Simulation summary

SnGeSe2 [Pmc21], atomically thin sheet, 3-layer by SCAN => CBM effective mass 0.37 mₑ
Sn7Si [P-43m] by GGA-PBE => average DOS within approximately ±0.4 eV of the Fermi level 0.077 states/eV per atom
spinel LiTi2O4 [Fd-3m] by AM05 => volume per atom 10.5 Å^3/atom; vs lab value: volume 10.55 Å³/atom (diffraction)
PdNiSi2, (010) film, about 12 Å thick (on the ordered crystal's own axes) by GGA-PBEsol => unit-cell parameter a 3.368 angstrom, b 5.351 angstrom, mean NN distance 2.325 angstrom, vertical height h between the lowest and highest atoms 10.51 angstrom
Co2Pd [Immm], neutral vacant Pd site (Va_Pd), cell size N_atoms = 27 by GGA-PBEsol => average DOS within approximately ±0.4 eV of the Fermi level 1.137 states/eV per atom, spin polarization near the Fermi level -69.94 %, total spin moment per cell 34.52 μ_B, largest on-site spin moment 1.852 μ_B
MnP-type nickel monosilicide by PET-OMat-S (machine-learned potential) => E_f -0.48 eV/atom; vs lab value: formation enthalpy -89.6 kJ/mol (298 K)
In2Ga2Se3Te [P3m1], I substituting for Te, 1 in 4 by PBE+D3(BJ) => unit-cell parameter a 3.990 angstrom, unit-cell parameter c 16.57 angstrom, mean dopant-site bond length (CN = 3) 2.815 angstrom, atomic volume change ΔΩ/Ω0 0.144 %
B1 indium mononitride(110), 6.7 Å thick film by GGA-PBE => mean NN distance 2.234 angstrom, geometric slab thickness excluding atomic radii 4.886 angstrom, min. internuclear distance 2.202 angstrom
CrMnTe2 [P4/mmm] by GGA-PBE => average DOS within approximately ±0.2 eV of the Fermi level 0.511 states/eV per atom, average electron speed at the Fermi level 5.738 10⁵ m/s, spin polarization near the Fermi level 21.64 %, largest on-site spin moment 4.031 μ_B
Ga2Al3As5(100) [Imm2], 8.1 Å thick film by DFT-LDA (remark: doubtful: it includes the strain energy of another functional's geometry) => E_surf 0.85 J/m²
NbTa3O8 [C2/m] by LAK => average DOS within approximately ±0.4 eV of the Fermi level 0.368 states/eV per atom
AlTaCSi [R3m], neutral Si vacancy, 28-atom cell, from the pure elements by GGA-PBEsol => defect formation enthalpy ΔHf 1.93 eV
silver indium ditelluride (AgInTe2) [R3m] by GGA-PBE => unit-cell parameter a 4.662 angstrom, unit-cell parameter c 22.46 angstrom, calculated density 5.631 g/cm³, mean NN distance 2.801 angstrom, min. internuclear distance 2.749 angstrom; vs lab value: AgInTe2 (chalcopyrite, I-42d): density 6.12 g/cm³ (X-ray)
zinc-blende carborundum(110), d_slab = 4.6 Å, hydrogen termination by GGA-PBEsol => electron affinity 2.68 eV
Ga4AsN3 [P-43m] by RPBE => volume per atom 14.7 Å^3/atom
LiPSe2 [Cc], neutral Se vacancy (2-fold site), under +2.4% of biaxial strain in the (100) plane (on the ordered crystal's own axes), 32-atom cell, from the pure elements by GGA-PBE => defect formation enthalpy ΔHf 0.99 eV
Hf3MoW2C3N3 [P31m] by MACE-MPA-0 (machine-learned potential) => E_f -0.55 eV/atom
Hg2Mg3S4Se(11-20) [R3m], 6.2 Å thick film by GGA-PBEsol => mean NN distance 2.441 angstrom, geometric slab thickness excluding atomic radii 4.866 angstrom, min. internuclear distance 2.362 angstrom
BiNbS2Se2 [Pm] by PET-OMat-S+D3(BJ) (machine-learned potential) => E_f -0.58 eV/atom
zinc-blende aluminium nitride by MS2 => calculated VBM–CBM gap 3.66 eV; vs lab value: band gap 5.4 eV (zincblende, 0 K)
elemental silicon-II, substitutional As atom (As_Si), 1 in every 32 substituted by SCC-DFTB (tight binding) => average DOS within approximately ±0.4 eV of the Fermi level 0.393 states/eV per atom
Sr4Nb2TiPbO12 [P4/mmm] by GGA-PBEsol (remark: doubtful: the cell and its end members may not have kept one structure) => excess enthalpy over a mechanical mixture of P4/mmm Sr2NbTiO6 and P4/mmm Sr2NbPbO6 21.68 meV/atom
Pt6ZnSn [P4/mmm], Ga dopant on a Zn site (Ga_Zn), 1 in every 4 substituted by GGA-PBEsol => average DOS within approximately ±0.4 eV of the Fermi level 0.618 states/eV per atom
NiSnAs2 [R3m] by GGA-PBE => E_f -0.02 eV/atom